Simulation summary

rock-salt HfC (Fm-3m, cubic), +1% (001) biaxial strain, out-of-plane dimension fixed | PBE | lowest q = 0 optical phonon frequency ν_opt (minus sign if imaginary) 397.6 cm^-1
monoclinic Zr2WTa4C7 (Cm, monoclinic), same cell size and shape as Ta4WTi2C7 | r2SCAN | mean nearest-neighbour distance 2.179 Å | mean distance between the zirconium site and the 6 closest atoms 2.255 Å
orthorhombic Pt2TaSc (Amm2, orthorhombic) | PBEsol | mean atomic volume 16.8 Å3/atom
cubic SrZrO3 (Pm-3m) | LAK | electron effective mass 0.53 m_0
cubic TiS2 | PBE+D3(BJ) | Voigt–Reuss–Hill shear modulus 33.95 GPa | VRH Young's modulus 84.72 GPa | C11 88.00 GPa | C12 39.93 GPa | C44 42.79 GPa | Poisson's ratio from the Hill-averaged bulk and shear moduli 0.248
InAlSb2 (P3m1), +5.4% shear strain between [11-20] and [0001] | PET-OMat-S (machine-learned potential) | strain energy per atom 5.455 meV per atom | τ_shear 0.970 GPa
GeSi11 (Cm) | PBEsol | harmonic mean of the directional hole effective masses 0.204 m_0
GaInPSb (Pmm2), +2% biaxial strain in the (001) plane | WC | lowest q = 0 optical phonon frequency ν_opt (minus sign if imaginary) 55.10 cm^-1
ferroelectric LiTaO3 (R3c), -1% uniaxial strain along [11-20] | PBEsol (remark: doubtful) | harmonic mean of the directional hole effective masses 1.971 m_0
orthorhombic FeThSe3 (Cmcm, orthorhombic) | r2SCAN (remark: doubtful: it includes the strain energy of another functional's geometry) | ΔHf -1.12 eV/atom
Mg3Sb2 (P-3m1) | MACE-MPA-0+D3(BJ) (machine-learned potential) | lowest q = 0 optical phonon frequency ν_opt (minus sign if imaginary) 70.24 cm^-1
tetragonal AuPtTi2 (P4/mmm, tetragonal), same cell size and shape as Ti2PtCu | SCAN | density of electronic states g(E) within roughly 0.2 eV on either side of the Fermi level 1.246 states/eV per atom
GaIn3Te4, nanosheet, in-plane εxx = εyy = -1.5% | PBE (remark: doubtful) | ionization energy 5.47 eV
tetragonal BiIn (P4/nmm, tetragonal) | PBE+D3(BJ) (remark: doubtful) | Drude plasma energy ħω_p along the c axis 3.303 eV | ρλ figure of merit for c-axis transport 39.08 10⁻¹⁶ Ω m²
RbPb2I5 (I4/mcm), at 2 GPa | PBEsol | unit-cell parameter a 8.673 Å | lattice parameter c 14.67 Å | calculated density 6.826 g/cm^3 | mean nearest-neighbour distance 3.220 Å | shortest I–neighbor distance in the first coordination shell 3.140 Å | longest I–neighbour distance in the first coordination sphere 3.275 Å
rock-salt LiCl, (001) biaxial strain, ε = +1% | HSE06 | calculated band gap 7.87 eV [experiment: unstrained LiCl (NaCl structure, Fm-3m): band gap = 9.5 eV (approximate value)]
monoclinic VCr3TaN5 (Cm, monoclinic) | PBEsol | unit-cell parameter a 11.57 Å | b 2.744 Å | lattice parameter c 5.424 Å | calculated density 8.865 g/cm^3 | mean nearest-neighbour distance 2.000 Å | lattice angle β of the conventional cell 95.10 deg
hexagonal NbSeS (P-6m2, hexagonal) | optB86b-vdW | calculated band gap 0.00 eV
tetragonal BiO2 (P4_2/mnm, tetragonal) | TPSS (remark: doubtful: it includes the strain energy of another functional's geometry) | ΔHf -1.02 eV/atom
cubic Rh3La4 (I-43d, cubic) | PBE | calculated band gap 0.00 eV
tetragonal ZnInOsTa (P4mm, tetragonal), at 8 gigapascals | WC | density of electronic states g(E) within roughly 0.2 eV on either side of the Fermi level 0.637 states/eV per atom | mean Fermi velocity ⟨vF⟩ 4.418 10⁵ m/s
trigonal Al2PAs (P3m1, trigonal), (0001) biaxial strain, ε = +1.2% | PBE | static dielectric constant ε0 11.2
orthorhombic Au3InO2 (Pmma, orthorhombic) | TPSS (remark: doubtful: it includes the strain energy of another functional's geometry) | ΔHf -0.01 eV/atom
quartz (SiO2) (P3_121, trigonal), (0001) biaxial strain, ε = +0.75% | Tersoff (force field) | mean atomic volume 13.8 Å3/atom [experiment: unstrained SiO2 (P3221): volume = 12.55 Å³/atom (diffraction)]
trigonal Zn2SSe (P3m1, trigonal) | PBEsol | Voigt–Reuss–Hill shear modulus 30.61 GPa | VRH Young's modulus 80.28 GPa | C11 113.8 GPa | C12 53.38 GPa | C13 41.95 GPa
monoclinic IrFeMg2O6 (P2_1/c, monoclinic) | r2SCAN | net spin moment 0.30 Bohr magnetons per atom
corderoite (Hg3S2Cl2), at 4 gigapascals | PBE | lowest q = 0 optical phonon frequency ν_opt (minus sign if imaginary) 28.82 cm^-1
trigonal AlGaN2 (P3m1, trigonal), ε_[11-20] = +2%, uniaxial | PBEsol | lowest q = 0 optical phonon frequency ν_opt (minus sign if imaginary) 180.8 cm^-1 | orientationally averaged electronic relative permittivity εr,∞ 5.163 | directionally averaged long-wavelength refractive index 2.272 [experiment: Al0.5Ga0.5N (alloy, P63mc): electronic permittivity = 4.4 (film, in the basal plane, infrared ellipsometry)]
wurtzite LiF | HSE06@PBE | calculated minimum direct energy gap 9.870 eV [experiment: LiF (Fm-3m): band gap = 13.6 eV (direct)]
hexagonal Al2SeS (P-6m2, hexagonal) | r2SCAN (remark: doubtful: it includes the strain energy of another functional's geometry) | ΔHf -0.92 eV/atom
rhombohedral Pb2TeS (R-3m, rhombohedral), ε_[11-20] = +2%, uniaxial | MACE-MPA-0 (machine-learned potential) | strain energy per atom 1.697 meV per atom | applied uniaxial stress (σ > 0 for tension) 0.877 GPa
tetragonal CoSrCO2 (P4/mmm, tetragonal) | PET-OMat-S (machine-learned potential) | Voigt–Reuss–Hill shear modulus 37.18 GPa | VRH Young's modulus 101.5 GPa | C11 191.1 GPa | C12 109.3 GPa | C13 36.81 GPa | C33 400.0 GPa